Simulation summary

AlZrF6 [Fm-3m] by PBE => average volume per atom 15.6 Å3/atom
Cs3Cm2Br9 [P-3m1] by r2SCAN+rVV10 => average volume per atom 37.6 Å3/atom
YZnSb2 [P4/nmm], no spin by r2SCAN => average volume per atom 24.6 Å3/atom
Ta3IrB3 [Cmcm] by PBE => average volume per atom 11.9 Å3/atom
MnO (manganese(II) oxide) [Pa-3] by r2SCAN => average volume per atom 11.6 Å3/atom [experiment: MnO (Fm-3m): volume = 10.98 Å³/atom (diffraction)]
CoS (cobalt(II) sulfide) [F-43m], NM calculation by r2SCAN => average volume per atom 14.9 Å3/atom [experiment: CoS (P63/mmc): volume = 12.66 Å³/atom (diffraction)]
NiPtAl [P-3m1] by PBE => average volume per atom 13.5 Å3/atom
orthorhombic zirconium molybdate by r2SCAN => average volume per atom 18.1 Å3/atom [experiment: volume = 17.87 Å³/atom (diffraction)]